DFT results

When a sheet of MoSSe (Cm) (2 layers) is calculated with HSE06@PBE (remark: doubtful), the E<sub>vac</sub> − E<sub>CBM</sub> is 3.73 eV. We ran r²SCAN on TaBiBa<sub>2</sub>O<sub>6</sub>(010) surface (C2/m) (12.2 Å thick layer) and found that its E<sub>vac</sub> − E<sub>CBM</sub> is 2.40 eV. When magnesium metagermanate(100) surface (C2/m) (5.3 Å thick layer) is calculated with PBEsol, the E<sub>vac</sub> − E<sub>CBM</sub> is 4.67 eV. We ran AM05 on wurtzite aluminium phosphide(10-10) surface (P6<sub>3</sub>mc) (16.7 Å thick layer) and found that its E<sub>vac</sub> − E<sub>CBM</sub> is 3.71 eV. We ran HSE06@PBE on a two-dimensional (2D) nanosheet of Ga<sub>5</sub>InSe<sub>4</sub>S<sub>2</sub> (Cm) (2L) (remark: doubtful) and found that its E<sub>vac</sub> − E<sub>CBM</sub> is 3.73 eV. When a (110) film of ScAlN2 (about 8 Å thick ({100} on the underlying cubic axes)) is calculated with HSEsol, the E<sub>vac</sub> − E<sub>CBM</sub> is 1.71 eV. When the (010) surface of In2Sb2SeTe5 (Cm) (8.5 Å film) is calculated with PBE, the E<sub>vac</sub> − E<sub>CBM</sub> is 3.96 eV. When α-lead(IV) oxide(100) surface (Pbcn) (5.1 Å thick layer) is calculated with PBEsol, the E<sub>vac</sub> − E<sub>CBM</sub> is 6.92 eV. When GaCuSSe(11-20) surface (P3m1) (7.9 Å thick layer) is calculated with PBE, the E<sub>vac</sub> − E<sub>CBM</sub> is 4.54 eV. In the lab, the (110) surface of InP (F-43m) shows an electron affinity of 4.4 eV ((110) face, derived from the photoelectric threshold). We ran HSE06@PBE on indium(III) phosphide(110) surface (12.5 Å thick layer) and found that its E<sub>vac</sub> − E<sub>CBM</sub> is 3.83 eV. We ran PBEsol on monoclinic lanthanum tantalate(001) surface (3.8 Å thick layer) and found that its E<sub>vac</sub> − E<sub>CBM</sub> is 1.69 eV. We ran PBE on the (110) surface of KBiS2 (P4/mmm) (17.8 Å film) and found that its E<sub>vac</sub> − E<sub>CBM</sub> is 4.17 eV.